## ilmenite-type MgSnO3 (R-3)
r²SCANh results
calculated smallest direct gap: 4.69 eV
calculated band gap with SOC: 4.49 eV
calculated density: 5.67 g/cc
E_compound − E_competing phases: 11 meV/atom
measured: MgSnO3 (phase not stated): optical gap 3.38 eV (film, direct allowed, spray-deposited from 1:1 Mg:Sn solution, annealed at 500 C, Tauc plot)

## Be2Si2Sb3P (#5)
PBEsol, with HSE06's band energies results
hole mobility μh along the most favorable axis, calculated with full matrix elements: 2600 cm²/Vs
absolute value of the Seebeck coefficient S at p = 10¹⁸ cm⁻³ (p-type, same model): 300 uV/K
hole DOS effective mass from the HSE06 band structure: 0.32 mₑ
product of the electron mobility and the 3/2 power of the relative DOS effective mass: 200 cm²/Vs
product of the hole mobility and the 3/2 power of the relative DOS effective mass: 290 cm²/Vs
ambipolar carrier mobility: 964 cm²/Vs

## Bi2Te (#164)
rev-vdW-DF2 results
E_f: -0.12 eV/atom

## chalcopyrite zinc tin antimonide, temperature: 300
r²SCAN results
largest principal value of the r2SCAN BTE lattice thermal conductivity tensor at room temperature: 12.54 W/(m·K)
r2SCAN-BTE orientationally averaged lattice thermal conductivity at room temperature in the isotopically pure limit: 12.71 W/(m·K)
r2SCAN BTE 4ph share of heat-carrying phonon scattering at room temperature: 14.0 %
mean free path above which phonons carry half of the heat at room temperature (Boltzmann transport, r²SCAN): 177.3 nm
lattice thermal conductivity along the a axis at room temperature from the Boltzmann transport equation with r2SCAN: 12.54 W/(m·K)
lattice contribution to the thermal conductivity along b at room temperature (Boltzmann transport, r2SCAN meta-GGA): 12.54 W/(m·K)
measured: thermal conductivity 4.1 W/(m K) (polycrystal, 85% dense, 295 K, less the electrons' part, laser flash)

## KZnScTe3(010) (#63)
r²SCAN+rVV10 results
ionization potential (IP): 3.14 eV

## distorted infinite-layer CaFeO2
r²SCAN, with HSE06's ε∞ results
static k value: 14.7

## lanthanum tritelluride (#63)
G₀W₀@r²SCAN results
remark: a lower bound
G0W0 electron lifetime at 2 eV: 32.9 fs
G₀W₀ IMFP for 2 eV electrons: 8.8 nm

## HfMoTc (#63)
r²SCAN+rVV10 results
V/N: 17.2 Å^3/atom

## ZnIn2SnP4 (#82)
HSE06 results
calculated band gap: 1.46 eV

## Pb2PtO4 (#55)
r²SCAN results
calculated density: 9.67 g/cc
E_compound − E_competing phases: 5 meV/atom
atomisation energy per atom: 4.26 eV/atom

## Bi3(TeO6)(BO3) (#173), (10-11) surface plane
r²SCAN results
specific surface energy: 0.62 J/m^2

## FeCo3Al2 (#123), start: r²SCAN
G₀W₀@r²SCAN results
quasiparticle renormalization factor Z at EF from G₀W₀ on top of r²SCAN: 0.64
G0W0/r2SCAN relative band narrowing at EF: 11 %
occupied quasiparticle bandwidth from one-shot GW on r2SCAN: 11.32 eV

## Ag2B2Te3Se (#5)
r²SCAN results
largest principal value of the r2SCAN BTE lattice thermal conductivity tensor at room temperature: 0.84 W/(m·K)

## Cu11Ta6O26 (#2)
Boltzmann equation in r²SCAN+U results
remark: without scattering by spins
κ_lat anisotropy ratio (max/min) at room temperature from BTE calculations using r2SCAN with a Hubbard U correction: 1.43
r2SCAN+U BTE phonon thermal conductivity κph in the direction of poorest heat conduction at room temperature: 2.09 W/(m·K)
mean phonon thermal conductivity κph at room temperature calculated using r2SCAN with a Hubbard U correction: 2.61 W/(m·K)

## Sr3AlN3(0001) (#176)
r²SCAN results
ionization potential (IP): 3.41 eV

## SmPd2Ge (Pnma), (100) surface
r²SCAN results
WF: 2.85 eV